Calculated properties

Within HSE06 + SOC, the Si₀.₆₂₅Ge₀.₃₄₃₇₅Sn₀.₀₃₁₂₅–Sn₀.₀₉₃₇₅Si₀.₉₀₆₂₅ heterointerface on Si(001) is found to have an electron barrier from the first layer into the second of -0.133 eV, a hole barrier from the first layer into the second of 0.0734 eV, a calculated first layer's gap of 0.753 eV and a calculated second layer's gap of 0.693 eV.
MoSe₂(0001) covered by RbO(011) was studied in r2SCAN+rVV10 with HSE06 band edges, where its valence offset (film less substrate) equals 0.300 eV and its conduction offset (film less substrate) equals 2.40 eV.
Within r2SCAN+rVV10, Li(100)/Mo₂B(001) is found to have a work of separation of 2.25 J/m², a shortest distance across of 2.34 Å and a contact potential of -2.11 eV.
Fm-3m Pd(111) on P2/c ScNbO4(110) was studied in r2SCAN+rVV10 (remark: this method failed a lab check: work of separation), where its work of separation equals 1.16 J/m².
Within r2SCAN+rVV10 with HSE06 band edges, AlO₂H(100) covered by tetragonal BaTiO₃(100) is found to have a valence offset (film less substrate) of 0.914 eV and a conduction offset (film less substrate) of -3.65 eV.
Ga₃PO₇(112̄0)/KCl(100) was studied in r2SCAN+rVV10, where its work of separation equals 0.928 J/m², its shortest distance across equals 2.35 Å and its interface dipole equals 2.32 eV.
the In₀.₁₈₇₅Al₀.₁₂₅Ga₀.₆₈₇₅As–GaP₀.₆₈₇₅As₀.₃₁₂₅ heterointerface on GaAs(001) was studied in HSE06 + SOC, where its electron barrier from the first layer into the second equals 0.230 eV, its hole barrier from the first layer into the second equals 0.197 eV, its calculated first layer's gap equals 1.23 eV and its calculated second layer's gap equals 1.66 eV.
Within r2SCAN+rVV10, TaN(101̄0) (P6̄m2)/PdTe(101̄0) is found to have a work of separation of 0.456 J/m², a shortest distance across of 3.18 Å and a contact potential of 0.585 eV.
Within r2SCAN with HSE06 band edges, the Er/InGaAs₂(001) contact (remark: this method failed a lab check: a barrier's change between two contacts on one III–V crystal; this method failed a lab check: a barrier's change between two nitrides or other such compounds on Si or Ge; 4f levels left out) is found to have an electron barrier of -0.410 eV and a hole barrier of 0.929 eV.
cubic PbTiO₃(100)/BaSnO₃(100) was studied in r2SCAN+rVV10, where its work of separation equals 2.76 J/m², its shortest distance across equals 1.95 Å and its interface dipole equals 2.17 eV.
Within r2SCAN+rVV10 with HSE06 band edges, the Zr-terminated CaZrO₃(010)/Rh(111) interface is found to have an electron barrier of 2.74 eV.
Within r2SCAN+rVV10 with HSE06 band edges, C2/c Nb2O5(100) on I4/mmm RbAgO(110), fit 2 is found to have a valence offset (film less substrate) of -0.302 eV and a conduction offset (film less substrate) of 0.924 eV.
Within r2SCAN meta-GGA, the IrGe/SiGe(110) contact is found to have an interface energy of 0.555 J/m².
Within RPBE, TaGe₂ (tantalum digermanide) [P6₂22] (compare: mixture) is found to have a volume in RPBE of 16.71 Å³ per atom and a formation energy in RPBE of -0.181 eV per atom. When it is measured, the volume is 15.79 Å³/atom (diffraction).
Cu₃VSe₄(100) covered by BaI₂(100) was studied in r2SCAN+rVV10 with HSE06 band edges, where its valence offset (film less substrate) equals -1.24 eV and its conduction offset (film less substrate) equals 0.957 eV.
GdPt₂Si₂ [P4/nmm] was studied in r2SCAN meta-GGA, where its volume equals 17.3 Å³/atom. As measured, it has a volume of 17.17 Å³/atom (diffraction).
Ag₂ZnSiS₄(010) covered by ZnCN₂(110) was studied in r2SCAN+rVV10 with HSE06 band edges, where its valence offset (film less substrate) equals -0.532 eV and its conduction offset (film less substrate) equals 1.41 eV.
Within r2SCAN+rVV10, Pd(110)/MgB₇(010), fit 3 (remark: this method failed a lab check: work of separation) is found to have a work of separation of 3.63 J/m².
Within r2SCAN+rVV10 with HSE06 band edges, Ge(111) covered by Sm₂O₂S(0001) (remark: 4f levels left out) is found to have a valence offset (film less substrate) of -3.00 eV and a conduction offset (film less substrate) of 0.260 eV.
Within r2SCAN+rVV10, 1L-HfNCl/1L-SnSe₂ is found to have a binding energy of 12.3 meV/Å², a spacing of 3.50 Å and an interface dipole of -0.0571 eV.
P31c Si3N4(10-10) on F-43m AlP(110) was studied in r2SCAN+rVV10 with HSE06 band edges, where its valence offset (film less substrate) equals -0.557 eV and its conduction offset (film less substrate) equals 3.32 eV.
Ba₂SnO₄(001)/BaMoO₄(001) was studied in r2SCAN+rVV10, where its work of separation equals 0.613 J/m², its shortest distance across equals 2.74 Å and its interface dipole equals -1.28 eV.
Fm-3m CoSi2(111) on R-3m Bi2Te2Se(0001) was studied in r2SCAN+rVV10, where its shortest distance across equals 2.71 Å and its interface dipole equals 0.820 eV.
a ZrN(100) contact to single-layer HfS₂ was studied in r2SCAN+rVV10 with HSE06 band edges (remark: this method failed a lab check: a barrier's change between two contacts, against spectra), where its electron barrier equals 0.216 eV and its hole barrier equals 1.84 eV.